Calculated properties

formula	symmetry	system	functional	remark	mean atomic volume [Å3/atom]	observed
Tl3PBr6	Fm-3m, no. 225	-	SevenNet-0 (machine-learned potential)	-	35.9	-
TiOHCl	Pmm2, no. 25	(001) in-plane biaxial strain of -1.6%	MACE-MPA-0 (machine-learned potential)	-	12.4	-
Hf3S4Se2	P3m1	-	PET-MAD-S 1.6+D3(BJ) (machine-learned potential)	-	23.2	-
tungsten vanadium oxide (WVO4)	P-6m2, no. 187	-	vdW-DF-C09	-	10.8	-
Hf5C3Ta2	C2/m, no. 12	under 3 GPa pressure	PET-OMAD-S (machine-learned potential)	doubtful	15.3	-
molybdenum platinum selenide (MoPtSe4)	P-6m2, no. 187	-	PBE+D3(BJ)	-	20.1	-
rocksalt ZrN	-	-	SCAN	-	12.0	volume 11.99 Å³/atom (diffraction)
lithium indium sulfide (LiInS2)	P3m1, no. 156	-	PET-MAD-S 1.6 (machine-learned potential)	-	22.9	LiInS2 (Pna21): volume 22.43 Å³/atom (diffraction)
tantalum oxide (Ta2O5)	Cmmm, no. 65	-	DFT (PBE)	-	14.1	Ta2O5 (Pmmm): volume 12.73 Å³/atom (diffraction)
rhodium iridium oxide (RhIr3O8)	Cmmm, no. 65	(001) in-plane biaxial strain of +2%	vdW-DF	-	11.5	-
SnSi3Ge4	P3m1, no. 156	-	DFT-LDA	-	22.4	-
BaCaTi2O6	P4/mmm	+1.2% biaxial strain in the (110) plane	rigid-ion Morse (force field)	-	12.3	-
TaNbC	P3m1	P3m1 order with 40% unlike pairs	MACE-MPA-0 (machine-learned potential)	-	13.9	-
KCr3As5O19	Cm, no. 8	-	PBE+U	-	15.3	-
Cs2Al2SO3	R-3m, no. 166	-	DFT-LDA	-	19.6	-
ZnSiO3	C2/m, no. 12	[010] axis strained uniaxially by +2%	DFT-LDA	-	9.3	unstrained ZnSiO3 (C2/c): volume 11.05 Å³/atom (diffraction)
potassium rubidium cadmium oxide (KRbCd2O3)	R-3m, no. 166	under 1 GPa pressure	PET-MAD-S 1.6 (machine-learned potential)	-	24.9	-
aluminum gallium phosphide (AlGa3P4)	P-43m, no. 215	(001) in-plane biaxial strain of -1.2%	DFT (r2SCAN)	-	20.3	-
CoNiGe	P3m1	-	PET-OMat-S (machine-learned potential)	-	11.7	-
SnSi7C8	Cm, no. 8	under 6 GPa pressure	PET-OMat-S+D3(BJ) (machine-learned potential)	-	10.6	-
Y4Sb2Te3	P-43m, no. 215	-	PET-MAD-S 1.6 (machine-learned potential)	-	40.1	-
SnSiSe4	C2, no. 5	-	DFT (PBEsol)	-	30.6	-
tantalum tungsten molybdenum carbide (Ta2W2MoC5)	C2, no. 5	under 8 GPa pressure	MACE-MPA-0 (machine-learned potential)	-	10.6	-
huanzalaite (MgWO4)	-	(100) in-plane biaxial strain of +0.8%	PET-OMat-S+D3(BJ) (machine-learned potential)	-	11.3	unstrained MgWO4 (P2/c): volume 11.00 Å³/atom (diffraction)
CdAl2 intermetallic	P-3m1, no. 164	-	PET-OMat-S (machine-learned potential)	-	18.7	-
phenacite-type Ge3N4	-	-	DFT-LDA	-	11.9	-
CdSn3S2Se2	R-3m, no. 166	-	DFT-LDA	-	23.2	-
wurtzite AlAs	P6_3mc, no. 186	(0001) in-plane biaxial strain of +1.5%	DFT (r2SCAN)	-	23.4	unstrained AlAs (F-43m): volume 22.67 Å³/atom (diffraction)
calcium cadmium nickel oxide (CaCdNi4O8)	F-43m, no. 216	-	DFT-LDA	-	10.6	-
platinum sulfide (PtS2)	P-3m1, no. 164	-	optB88-vdW	-	18.8	volume 18.26 Å³/atom (diffraction)
orthorhombic PtSi	Pnma, no. 62	[010] axis strained uniaxially by +2%	DFT (PBE)	-	15.5	unstrained PtSi (Pnma): volume 14.79 Å³/atom (diffraction)
HfTi2N3	Immm	+2.4% uniaxial strain along [100]	DFT (PBE)	-	10.5	-